Relaxed structures from a DFT study of interstitial W in BeO (P63mc)

They can include metastable forms and reference structures, such as a clean host or a free molecule. Learned potentials proposed many of the starting structures, and made any amorphous part.

A periodic cell (Be52O52W, charge +4, net moment 2 μB), relaxed in r2SCAN with forces of up to 0.40 eV/Å left:
105
Lattice="6.7271 6.991 0 -2.6908 9.3213 0 4.0363 2.3303 8.741" pbc="T T T"
Be 1.358 3.898 0.027
Be 0 6.198 0.023
Be 2.672 6.224 0.023
Be 1.359 8.548 0.028
Be 3.977 8.59 0.041
Be 2.692 10.873 0.027
Be 5.369 10.886 0.022
Be 4.029 13.131 0.048
Be 1.342 13.192 0.028
Be 0.07 10.904 0.058
W 6.717 6.982 0.717
O 1.344 3.877 1.67
O 4.034 3.89 1.685
O -0.005 6.225 1.656
O 2.699 6.215 1.66
O 1.336 8.544 1.671
O 4.042 8.55 1.674
O 0 10.87 1.707
O 2.689 10.874 1.689
O 5.391 10.87 1.66
O 4.03 13.203 1.686
O 5.39 6.216 1.885
O 6.743 8.524 1.896
O -1.363 8.562 1.899
Be 2.686 3.128 2.205
Be 1.341 5.445 2.19
Be 3.976 5.419 2.232
Be 0.046 7.731 2.232
Be 2.674 7.76 2.198
Be 1.366 10.082 2.208
Be 4.044 10.119 2.202
Be 6.73 10.158 2.227
Be 2.676 12.415 2.203
Be 5.407 12.415 2.203
Be 5.233 7.86 2.428
Be -1.208 10.171 2.449
Be 4.042 14.587 2.43
O 1.341 5.445 3.833
O 2.69 7.769 3.836
O 5.388 12.425 3.842
O 2.698 3.108 3.903
O 4.027 5.439 3.883
O 0.006 7.752 3.865
O 1.348 10.099 3.906
O 4.042 10.094 3.863
O 6.729 10.113 3.856
O 2.691 12.423 3.904
O 5.359 7.782 3.954
O 8.096 7.781 3.994
O 4.036 14.728 3.958
Be 4.038 3.912 4.31
Be 2.719 10.856 4.293
Be 1.312 3.923 4.354
Be 2.661 6.227 4.366
Be 5.381 6.216 4.426
Be 1.344 8.495 4.359
Be 3.998 8.54 4.418
Be 6.704 8.587 4.427
Be 0.013 10.884 4.383
Be 5.4 10.888 4.371
Be 4.084 13.179 4.41
Be 6.731 13.195 4.392
Be 5.405 15.495 4.43
O 2.661 6.247 6.014
O 5.408 6.234 6.048
O 1.331 8.511 6.01
O 4.022 8.515 6.04
O 6.689 8.571 6.048
O 5.418 10.883 6.017
O 8.051 10.906 6.006
O 4.071 13.194 6.037
O 6.725 13.202 6.048
O 4.042 3.924 6.11
O 9.398 8.539 6.12
O 2.722 10.851 6.112
O 5.373 15.492 6.05
Be 2.615 3.17 6.328
Be 1.349 10.003 6.327
Be 2.764 12.46 6.32
Be 4.026 5.661 6.485
Be 7.874 7.654 6.491
Be 4.227 9.996 6.484
Be 2.667 7.77 6.582
Be 5.373 7.773 6.598
Be 6.736 10.119 6.582
Be 5.417 12.422 6.585
Be 8.056 12.457 6.571
Be 4.039 14.736 6.593
Be 6.716 14.725 6.586
Be 4.038 4.057 7.792
Be 9.27 8.463 7.786
Be 2.836 10.784 7.797
O 4.031 5.515 8.142
O 8.009 7.728 8.144
O 4.105 10.065 8.142
O 9.422 10.101 8.092
O 2.682 12.421 8.1
O 8.068 17.094 8.098
O 6.719 5.412 8.241
O 2.672 7.784 8.228
O 5.379 7.769 8.233
O 6.748 10.107 8.228
O 5.377 12.424 8.239
O 8.076 12.427 8.226
O 6.727 14.762 8.239

A periodic cell (Be52O52W, charge -2), relaxed in r2SCAN with forces of up to 0.50 eV/Å left:
105
Lattice="6.7271 6.991 0 -2.6908 9.3213 0 4.0363 2.3303 8.741" pbc="T T T"
Be 1.465 8.497 0.018
Be 4.088 8.609 0.019
Be 2.604 10.803 0.044
Be -0.002 10.902 0.013
Be 5.302 11.005 0.002
Be 1.215 13.104 0.031
Be -0.914 8.244 0.1
Be 4.258 13.704 0.12
W 4.003 16.09 0.615
O -0.007 6.222 1.645
O 2.647 6.208 1.639
O -0.811 8.745 1.564
O 6.73 8.732 1.62
O 1.332 3.946 1.663
O 3.993 3.9 1.688
O 1.5 8.517 1.665
O 4.087 8.579 1.669
O 2.685 10.832 1.694
O 5.366 10.932 1.663
O 0.051 10.979 1.665
O 3.977 13.107 1.746
O 5.154 6.229 2.029
Be 2.674 3.15 2.206
Be 1.324 5.469 2.199
Be 0.14 7.751 2.212
Be 2.787 7.75 2.166
Be -1.25 10.128 2.212
Be 1.357 10.094 2.18
Be 4.043 10.12 2.199
Be 6.714 10.19 2.195
Be 2.65 12.384 2.173
Be 5.346 12.458 2.219
Be 3.916 5.408 2.254
Be 5.341 7.776 2.31
Be 3.773 14.643 2.255
O 2.672 3.126 3.847
O 1.335 5.461 3.847
O 2.781 7.734 3.772
O 0.015 7.752 3.81
O 8.079 7.78 3.827
O 1.339 10.108 3.814
O 6.736 10.14 3.842
O 3.977 5.405 3.922
O 5.412 7.825 3.904
O 4.044 10.113 3.853
O 2.666 12.419 3.868
O 5.385 12.44 3.867
O 4.037 14.727 3.878
Be 1.401 8.505 4.25
Be 5.376 6.214 4.346
Be 1.347 3.918 4.392
Be 4.024 3.879 4.408
Be 2.681 6.221 4.398
Be 4.051 8.557 4.386
Be 6.747 8.583 4.368
Be -0.007 10.897 4.36
Be 2.687 10.877 4.379
Be 5.393 10.899 4.386
Be 4.03 13.191 4.409
Be 6.726 13.23 4.428
Be 5.391 15.515 4.353
O 1.509 8.467 5.746
O 4.049 3.904 6.029
O 2.686 6.224 6.03
O 5.388 6.233 6.003
O 4.072 8.541 6.007
O 6.728 8.58 6
O 9.384 8.59 5.976
O 2.709 10.854 6.04
O 5.409 10.882 6.01
O 8.083 10.908 6.02
O 4.037 13.194 6.047
O 6.728 13.209 6.04
O 5.37 15.545 5.983
Be 1.331 9.982 6.402
Be 4.033 5.49 6.523
Be 8.023 7.749 6.487
Be 2.693 7.794 6.524
Be 5.4 7.778 6.542
Be 4.086 10.082 6.524
Be 2.714 3.144 6.588
Be 6.765 10.122 6.556
Be 2.673 12.419 6.599
Be 5.399 12.443 6.587
Be 8.048 12.472 6.577
Be 4.037 14.76 6.554
Be 6.747 14.917 6.793
O 7.423 16.194 7.564
O 7.898 7.672 8.136
O 4.28 9.984 8.137
O 6.598 5.449 8.201
O 4 5.653 8.164
O 5.404 7.78 8.191
O 2.702 7.853 8.202
O 6.83 10.1 8.204
O 9.447 10.394 8.171
O 5.315 12.298 8.23
O 8.032 12.495 8.228
O 2.679 12.618 8.19
O 6.311 14.473 8.271
Be 6.692 17.233 8.297
Be 4.033 4.207 8.648
Be 5.364 6.28 8.739
Be 4.077 8.483 8.72
Be 6.74 8.549 8.738

A periodic cell (Be52O52W, charge -4), relaxed in r2SCAN with forces of up to 0.78 eV/Å left:
105
Lattice="6.7271 6.991 0 -2.6908 9.3213 0 4.0363 2.3303 8.741" pbc="T T T"
Be 2.696 6.239 0.034
Be 0.001 1.135 0.096
Be 1.329 8.539 0.055
Be 4.039 13.791 0.434
O 1.34 3.93 1.646
O 4.061 3.93 1.635
O -0.076 6.143 1.641
O 2.461 6.28 1.57
O 1.544 8.589 1.585
O 4.006 8.771 1.612
O 2.585 10.828 1.639
O 5.47 10.768 1.638
O 0.082 11.126 1.63
O 4.733 6.67 1.673
O 6.782 8.572 1.702
O -0.676 9.01 1.736
O 4.035 12.608 1.722
W 4.047 15.652 1.72
Be 1.308 5.503 2.146
Be 2.706 7.742 2.095
Be 1.291 10.018 2.114
Be 3.996 10.207 2.138
Be 2.59 12.301 2.144
Be 2.724 3.273 2.157
Be -0.592 7.582 2.232
Be 6.78 10.088 2.156
Be 5.447 12.247 2.162
Be 4.653 5.29 2.258
Be 5.144 7.977 2.296
Be -1.103 10.332 2.292
Be 4.031 13.864 2.592
O 2.699 3.168 3.828
O 1.34 5.456 3.834
O 2.719 7.761 3.796
O 1.316 10.086 3.812
O 4.036 10.123 3.818
O 6.742 10.119 3.841
O 4.081 5.429 3.877
O -0.052 7.711 3.854
O 5.368 7.834 3.914
O 8.081 7.836 3.907
O 2.679 12.417 3.863
O 5.387 12.387 3.892
O 4.046 14.641 4.189
Be 2.721 6.217 4.314
Be 1.318 8.48 4.257
Be 2.682 10.863 4.322
Be 1.347 3.923 4.357
Be 4.049 3.91 4.383
Be 5.398 6.197 4.412
Be 3.998 8.566 4.391
Be 6.73 8.58 4.398
Be 0.007 10.925 4.356
Be 5.387 10.855 4.388
Be 6.726 13.197 4.401
Be 5.386 15.512 4.405
Be 4.05 13.11 4.565
O 1.341 8.477 5.884
O 9.405 8.599 5.94
O 2.72 10.888 5.925
O 4.051 3.897 6
O 2.696 6.21 5.989
O 4.013 8.569 6.009
O 6.721 8.572 6.025
O 5.385 10.867 6.022
O 8.061 10.906 5.983
O 6.721 13.197 6.035
O 5.408 15.58 6.047
O 5.376 6.251 6.055
O 4.062 13.161 6.117
Be 1.345 10.046 6.317
Be 2.688 3.149 6.516
Be 4.038 5.451 6.598
Be 2.665 7.773 6.583
Be 5.364 7.796 6.577
Be 8.086 7.804 6.565
Be 4.025 10.103 6.571
Be 6.734 10.113 6.572
Be 2.685 12.427 6.555
Be 5.405 12.41 6.619
Be 8.082 12.456 6.554
Be 4.05 14.792 6.569
Be 6.747 14.783 6.603
O 1.341 10.013 7.791
O 9.36 10.167 8.083
O 2.748 12.473 8.114
O 4.049 5.475 8.18
O 6.72 5.489 8.188
O 2.75 7.742 8.165
O 5.381 7.791 8.176
O 8.069 7.799 8.163
O 4.038 10.098 8.171
O 6.744 10.129 8.168
O 5.375 12.432 8.215
O 8.067 12.475 8.178
O 6.646 14.741 8.183
Be 9.558 8.528 8.627
Be 2.524 10.832 8.603
Be 5.355 6.234 8.713
Be 3.99 8.556 8.724
Be 8.073 10.918 8.725
Be 9.456 13.225 8.703
Be 4.037 13.252 8.728
Be 6.714 13.254 8.732
Be 5.421 15.593 8.718

A periodic cell (Be52O52W, charge +6), relaxed in r2SCAN with forces of up to 0.55 eV/Å left:
105
Lattice="6.7271 6.991 0 -2.6908 9.3213 0 4.0363 2.3303 8.741" pbc="T T T"
Be 1.352 3.894 0.021
Be -0.003 6.204 0.013
Be 2.679 6.225 0.014
Be 1.343 8.545 0.019
Be 3.959 8.596 0.046
Be 2.692 10.872 0.024
Be 5.376 10.875 0.013
Be 1.348 13.202 0.022
Be 0.069 10.906 0.063
Be 4.036 13.12 0.056
W 6.71 6.992 0.795
O 1.35 3.874 1.686
O 4.036 3.893 1.721
O -0.009 6.223 1.658
O 2.699 6.218 1.661
O 1.323 8.548 1.687
O 4.018 8.561 1.683
O 2.683 10.876 1.731
O 5.395 10.864 1.662
O 4.022 13.176 1.715
O 5.387 6.231 1.819
O 6.732 8.525 1.82
O -1.38 8.558 1.817
O 0.023 10.883 1.753
Be 2.685 3.142 2.198
Be 3.928 5.409 2.239
Be 1.34 5.452 2.187
Be 0.088 7.693 2.241
Be 2.66 7.759 2.2
Be 1.377 10.071 2.193
Be 4.051 10.126 2.203
Be 6.729 10.219 2.24
Be 2.672 12.408 2.188
Be 5.418 12.4 2.209
Be 5.141 7.894 2.468
Be -1.157 10.194 2.462
Be 4.05 14.512 2.456
O 1.341 5.454 3.833
O 2.69 7.763 3.837
O 6.726 10.105 3.848
O 5.403 12.421 3.85
O 4.036 5.457 3.868
O -0.009 7.75 3.855
O 5.364 7.779 3.948
O 4.058 10.084 3.862
O 4.044 14.74 3.945
O 2.695 3.118 3.993
O 8.081 7.773 3.966
O 1.348 10.093 4.019
O 2.702 12.427 4.011
Be 2.76 10.836 4.232
Be 4.04 3.957 4.272
Be 1.257 3.96 4.364
Be 2.659 6.23 4.386
Be 5.384 6.223 4.449
Be 1.342 8.416 4.371
Be 3.99 8.537 4.445
Be 6.692 8.593 4.447
Be -0.027 10.874 4.365
Be 5.401 10.885 4.394
Be 4.16 13.207 4.431
Be 6.735 13.19 4.417
Be 5.408 15.494 4.456
Be 1.365 10.024 5.902
Be 2.746 12.443 5.921
Be 2.636 3.167 5.968
O 2.662 6.25 6.02
O 1.326 8.507 6.02
O 4.023 8.516 6.046
O 6.692 8.568 6.049
O 5.423 10.881 6.025
O 8.048 10.91 6.016
O 4.069 13.192 6.049
O 4.046 3.911 6.109
O 5.409 6.233 6.051
O 9.415 8.548 6.109
O 2.715 10.857 6.121
O 6.722 13.205 6.062
O 5.367 15.489 6.057
Be 4.023 5.69 6.514
Be 7.845 7.636 6.525
Be 4.245 9.989 6.51
Be 2.662 7.781 6.599
Be 5.371 7.774 6.609
Be 6.746 10.117 6.599
Be 5.413 12.417 6.607
Be 8.059 12.458 6.589
Be 4.028 14.725 6.616
Be 6.717 14.731 6.608
Be 4.062 4.024 7.728
Be 9.317 8.46 7.721
Be 2.804 10.805 7.74
O 4.035 5.487 8.14
O 8.038 7.741 8.143
O 4.081 10.079 8.143
O 2.671 7.784 8.238
O 5.382 7.767 8.238
O 6.747 10.107 8.238
O 8.075 12.423 8.244
O 6.722 5.412 8.263
O 9.485 10.065 8.259
O 2.637 12.395 8.289
O 5.37 12.428 8.265
O 6.729 14.766 8.265
O 8.071 17.152 8.283

A periodic cell (Be52O52W, charge -3, net moment 1 μB), relaxed in r2SCAN with forces of up to 0.52 eV/Å left:
105
Lattice="6.7271 6.991 0 -2.6908 9.3213 0 4.0363 2.3303 8.741" pbc="T T T"
Be -0.049 6.242 0.022
Be 2.658 6.242 0.04
Be 4.023 8.599 0.004
Be -0.001 10.918 0.009
Be 2.674 10.926 0.023
Be 5.381 10.923 0
Be 1.351 8.55 0.054
Be 4.078 13.542 0.349
O 4.839 6.613 1.39
W 4.138 15.59 1.543
O 1.351 3.933 1.644
O 4.085 3.927 1.643
O 2.508 6.275 1.592
O 1.559 8.583 1.578
O 6.774 8.594 1.616
O 4.028 8.714 1.645
O 5.47 10.767 1.641
O 0.077 11.129 1.642
O -0.053 6.136 1.667
O -0.643 9.002 1.717
O 2.597 10.812 1.652
O 4.044 12.597 1.839
Be 2.698 7.75 2.119
Be 1.284 10.009 2.121
Be 2.736 3.274 2.168
Be 4.67 5.318 2.21
Be 1.335 5.503 2.168
Be 5.238 7.907 2.21
Be 6.783 10.094 2.165
Be 4.002 10.173 2.167
Be 5.458 12.244 2.232
Be 2.605 12.278 2.204
Be -0.529 7.59 2.253
Be -1.129 10.312 2.273
Be 4.039 13.939 2.617
O 2.698 3.166 3.832
O 4.092 5.444 3.841
O 2.703 7.761 3.816
O 1.308 10.076 3.823
O 4.034 10.107 3.839
O 6.745 10.098 3.833
O 1.352 5.452 3.851
O -0.038 7.708 3.873
O 5.363 7.798 3.853
O 8.07 7.819 3.888
O 2.655 12.385 3.903
O 5.419 12.362 3.93
O 4.052 14.571 4.21
Be 2.725 6.22 4.316
Be 1.315 8.497 4.295
Be -0.004 10.916 4.348
Be 1.349 3.916 4.359
Be 4.047 3.914 4.374
Be 5.43 6.178 4.364
Be 4.006 8.543 4.371
Be 6.719 8.554 4.37
Be 2.666 10.839 4.352
Be 5.396 10.836 4.397
Be 6.738 13.193 4.424
Be 5.372 15.486 4.385
Be 4.05 13.061 4.574
O 1.333 8.519 5.949
O 9.375 8.607 5.939
O 4.045 3.918 6.002
O 2.693 6.23 6.013
O 5.376 6.245 6.045
O 4.013 8.549 6.008
O 6.698 8.562 6.003
O 2.699 10.871 5.972
O 5.392 10.859 6.028
O 8.056 10.912 5.992
O 5.401 15.559 6.045
O 4.053 13.134 6.138
O 6.725 13.211 6.064
Be 1.298 10.091 6.389
Be 2.682 3.161 6.503
Be 8.047 7.782 6.52
Be 4.044 10.087 6.54
Be 4.039 5.474 6.557
Be 2.655 7.796 6.587
Be 5.358 7.784 6.569
Be 6.735 10.103 6.565
Be 2.675 12.425 6.564
Be 5.403 12.407 6.626
Be 8.077 12.46 6.568
Be 4.045 14.772 6.558
Be 6.742 14.793 6.62
O 7.959 17.142 7.889
O 7.997 7.78 8.121
O 4.057 10.097 8.143
O 9.391 10.214 8.092
O 2.702 12.488 8.144
O 4.04 5.471 8.187
O 6.72 5.481 8.194
O 2.678 7.806 8.218
O 5.347 7.792 8.186
O 6.75 10.123 8.167
O 5.377 12.445 8.224
O 8.066 12.483 8.203
O 6.7 14.784 8.233
Be 2.634 10.798 8.505
Be 9.3 8.618 8.575
Be 4.043 3.889 8.695
Be 5.38 6.256 8.73
Be 5.408 15.581 8.731

A periodic cell (Be52O52W, charge +3, net moment 3 μB), relaxed in r2SCAN with forces of up to 0.48 eV/Å left:
105
Lattice="6.7271 6.991 0 -2.6908 9.3213 0 4.0363 2.3303 8.741" pbc="T T T"
Be 1.358 3.894 0.029
Be 0.001 6.199 0.025
Be 2.675 6.223 0.025
Be 1.359 8.55 0.03
Be 3.993 8.581 0.038
Be 0.05 10.895 0.046
Be 2.691 10.875 0.028
Be 5.367 10.884 0.025
Be 4.03 13.148 0.042
Be 1.343 13.191 0.029
W 6.712 6.991 0.663
O 1.342 3.877 1.669
O 4.033 3.89 1.683
O -0.004 6.224 1.656
O 2.701 6.213 1.66
O 1.338 8.543 1.669
O 4.05 8.543 1.677
O -0.01 10.865 1.702
O 2.689 10.875 1.686
O 5.389 10.872 1.66
O 4.03 13.216 1.687
O 5.39 6.222 1.945
O 6.731 8.527 1.948
O -1.359 8.554 1.947
Be 2.685 3.12 2.198
Be 1.343 5.445 2.188
Be 4.009 5.435 2.225
Be 0.021 7.745 2.227
Be 2.683 7.76 2.195
Be 1.356 10.085 2.2
Be 4.046 10.108 2.199
Be 6.727 10.127 2.222
Be 2.682 12.423 2.197
Be 5.4 12.422 2.198
Be 5.272 7.831 2.432
Be -1.249 10.152 2.444
Be 4.033 14.637 2.429
O 1.342 5.444 3.832
O 2.692 7.768 3.836
O 5.388 12.427 3.842
O 2.697 3.107 3.896
O 4.017 5.432 3.896
O 0.014 7.748 3.874
O 1.348 10.098 3.897
O 4.039 10.097 3.863
O 6.726 10.121 3.866
O 2.689 12.423 3.897
O 5.352 7.786 3.977
O 8.099 7.782 4.006
O 4.037 14.724 3.974
Be 4.036 3.909 4.318
Be 2.714 10.859 4.302
Be 1.313 3.92 4.351
Be 2.663 6.225 4.365
Be 5.38 6.215 4.42
Be 1.346 8.495 4.356
Be 4.001 8.539 4.416
Be 6.703 8.586 4.421
Be 0.012 10.883 4.381
Be 5.4 10.89 4.368
Be 4.081 13.184 4.404
Be 6.732 13.196 4.388
Be 5.405 15.496 4.423
O 2.663 6.244 6.017
O 1.334 8.506 6.002
O 4.021 8.517 6.044
O 5.414 10.883 6.019
O 8.047 10.908 5.998
O 4.076 13.195 6.027
O 6.726 13.199 6.047
O 4.042 3.923 6.105
O 5.405 6.234 6.053
O 9.399 8.539 6.117
O 6.692 8.572 6.053
O 2.724 10.851 6.101
O 5.377 15.496 6.054
Be 2.773 12.466 6.35
Be 2.608 3.173 6.352
Be 1.349 9.995 6.35
Be 4.027 5.646 6.482
Be 7.89 7.664 6.484
Be 4.216 10.001 6.481
Be 2.668 7.767 6.582
Be 5.375 7.772 6.598
Be 6.735 10.119 6.581
Be 5.415 12.424 6.584
Be 8.055 12.454 6.571
Be 4.042 14.739 6.587
Be 6.718 14.725 6.581
Be 4.039 4.051 7.811
Be 9.275 8.466 7.808
Be 2.833 10.788 7.813
O 9.382 10.127 8.049
O 8.073 17.042 8.05
O 4.031 5.512 8.142
O 8.012 7.73 8.143
O 4.103 10.066 8.139
O 2.726 12.445 8.053
O 6.724 5.417 8.237
O 2.676 7.778 8.227
O 5.38 7.767 8.234
O 6.744 10.108 8.229
O 5.381 12.426 8.237
O 8.073 12.43 8.226
O 6.727 14.759 8.235

A periodic cell (Be52O52W, charge +5, net moment 1 μB), relaxed in r2SCAN with forces of up to 0.57 eV/Å left:
105
Lattice="6.7271 6.991 0 -2.6908 9.3213 0 4.0363 2.3303 8.741" pbc="T T T"
Be 1.355 3.9 0.026
Be -0.001 6.207 0.013
Be 2.682 6.224 0.015
Be 1.349 8.546 0.025
Be 3.978 8.596 0.031
Be 2.686 10.875 0.031
Be 5.378 10.877 0.014
Be 4.044 13.136 0.043
Be 1.342 13.188 0.028
Be 0.047 10.885 0.074
W 6.636 6.946 0.769
O 1.348 3.879 1.672
O 4.041 3.896 1.706
O -0.004 6.226 1.655
O 2.7 6.218 1.66
O 1.33 8.55 1.685
O 4.032 8.566 1.668
O 0.008 10.874 1.738
O 2.679 10.887 1.73
O 5.396 10.867 1.66
O 4.033 13.18 1.708
O 5.362 6.225 1.828
O 6.741 8.531 1.876
O -1.369 8.573 1.87
Be 2.682 3.131 2.209
Be 1.34 5.447 2.189
Be 3.939 5.412 2.248
Be 0.061 7.72 2.226
Be 2.674 7.761 2.196
Be 1.356 10.081 2.206
Be 4.045 10.133 2.192
Be 6.739 10.179 2.229
Be 2.674 12.427 2.196
Be 5.425 12.396 2.201
Be 4.159 14.531 2.445
Be 5.234 7.998 2.453
Be -1.212 10.178 2.45
O 1.343 5.45 3.837
O 2.693 7.766 3.833
O 5.399 12.424 3.844
O 2.687 3.12 3.9
O 4.027 5.449 3.878
O -0.004 7.747 3.858
O 5.364 7.783 3.948
O 4.058 10.084 3.854
O 6.729 10.114 3.858
O 4.044 14.74 3.945
O 8.085 7.779 3.993
O 1.344 10.097 3.996
O 2.689 12.429 4.023
Be 2.748 10.83 4.237
Be 3.988 3.94 4.308
Be 1.306 3.931 4.367
Be 2.659 6.23 4.38
Be 5.379 6.22 4.43
Be 1.34 8.438 4.358
Be 3.995 8.532 4.434
Be 6.705 8.594 4.442
Be -0.031 10.915 4.376
Be 5.408 10.887 4.385
Be 4.148 13.21 4.423
Be 6.738 13.189 4.407
Be 5.413 15.507 4.449
Be 2.736 12.442 5.907
O 2.658 6.249 6.019
O 5.409 6.231 6.045
O 1.325 8.498 6.01
O 4.019 8.516 6.041
Be 1.356 10.022 5.977
O 5.419 10.885 6.022
O 8.05 10.907 6.016
O 4.066 13.193 6.045
O 4.04 3.915 6.112
O 9.401 8.539 6.107
O 6.686 8.572 6.052
O 2.718 10.853 6.11
O 6.718 13.202 6.058
O 5.365 15.487 6.058
Be 2.612 3.169 6.357
Be 4.022 5.67 6.5
Be 7.852 7.645 6.51
Be 4.234 9.993 6.503
Be 2.664 7.776 6.594
Be 5.369 7.771 6.602
Be 6.737 10.121 6.592
Be 5.405 12.42 6.606
Be 8.053 12.46 6.582
Be 4.027 14.724 6.615
Be 6.713 14.727 6.602
Be 9.335 8.389 7.734
Be 4.124 4.034 7.762
Be 2.805 10.808 7.754
O 4.041 5.501 8.14
O 8.029 7.725 8.144
O 4.091 10.078 8.139
O 9.449 10.088 8.102
O 2.678 7.777 8.232
O 5.383 7.771 8.232
O 6.75 10.109 8.236
O 8.071 12.432 8.237
O 8.082 17.097 8.196
O 6.715 5.402 8.26
O 2.63 12.38 8.287
O 5.37 12.425 8.26
O 6.731 14.762 8.258

A periodic cell (Be52O52W, charge +6), relaxed in r2SCAN with forces of up to 0.62 eV/Å left:
105
Lattice="6.7271 6.991 0 -2.6908 9.3213 0 4.0363 2.3303 8.741" pbc="T T T"
O 1.354 3.928 1.615
O 4.05 3.962 1.622
O -0.036 6.258 1.643
O 2.639 6.269 1.622
O 5.18 6.38 1.633
O 1.376 8.583 1.632
O 4.021 8.629 1.629
O 6.734 8.554 1.63
O -1.146 8.707 1.617
O 5.404 10.878 1.634
O 0.024 10.963 1.627
O 2.663 10.899 1.656
O 4.025 13.041 1.651
W 4.018 14.827 1.847
Be 1.315 10.111 2.132
Be 6.77 10.135 2.131
Be 4.03 10.154 2.123
Be 1.399 1.023 2.218
Be 2.682 3.182 2.158
Be 3.827 5.444 2.215
Be 1.338 5.46 2.164
Be 0.199 7.735 2.223
Be 2.713 7.817 2.167
Be 5.333 8.021 2.221
Be 5.515 12.33 2.2
Be 2.534 12.367 2.178
O 4.047 14.816 3.714
O 2.705 3.165 3.807
O 1.332 5.479 3.806
O 4.022 5.488 3.809
O 0.01 7.795 3.82
O 2.698 7.816 3.819
O 5.37 7.836 3.816
O 8.079 7.822 3.814
O 1.302 10.117 3.835
O 6.771 10.111 3.783
O 4.037 10.186 3.844
O 5.367 12.448 3.826
O 2.697 12.468 3.814
Be 2.615 10.873 4.096
Be 5.495 10.844 4.218
Be 1.36 3.939 4.345
Be 1.369 8.539 4.335
Be -0.029 10.972 4.332
Be 4.042 13.282 4.266
Be 4.002 3.95 4.367
Be 2.653 6.26 4.361
Be 5.219 6.359 4.411
Be 4.015 8.592 4.367
Be 6.729 8.588 4.372
Be 6.754 13.23 4.378
Be 5.522 15.661 4.393
Be 4.027 11.62 5.475
O 4.029 13.147 5.931
O 4.009 3.952 5.991
O 5.391 6.236 5.979
O 2.686 6.252 5.992
O 4.048 8.544 5.998
O 1.358 8.602 6.026
O 6.722 8.591 5.993
O 9.429 8.599 6.015
O 2.74 10.943 6.011
O 5.317 10.935 5.979
O 8.049 10.926 5.986
O 6.741 13.258 6.004
O 5.374 15.565 5.966
Be 1.351 10.151 6.13
Be 2.661 3.205 6.504
Be 4.013 5.501 6.548
Be 2.72 7.763 6.511
Be 5.405 7.786 6.549
Be 8.04 7.803 6.505
Be 6.779 10.113 6.547
Be 8.091 12.471 6.543
Be 4.033 14.849 6.54
Be 6.711 14.795 6.513
Be 4.098 9.943 6.646
Be 5.52 12.524 6.644
Be 2.56 12.59 6.613
O 8.056 7.805 8.148
O 4.04 5.479 8.183
O 6.734 5.476 8.151
O 2.707 7.798 8.168
O 5.379 7.802 8.18
O 4.058 10.114 8.2
O 6.729 10.143 8.17
O 9.414 10.169 8.157
O 2.691 12.499 8.179
O 5.386 12.471 8.207
O 8.068 12.484 8.192
O 6.711 14.8 8.164
Be 9.317 8.653 8.416
Be 8.077 15.48 8.404
Be 2.815 10.989 8.529
O 8.082 17.144 8.516
Be 4.016 3.959 8.715
Be 5.382 6.256 8.706
Be 4.053 8.539 8.73
Be 6.697 8.592 8.708
Be 5.428 10.912 8.733
Be 8.054 10.944 8.706
Be 6.737 13.239 8.727
Be 9.426 13.221 8.702
Be 4.059 13.288 8.723
Be 5.364 15.584 8.687
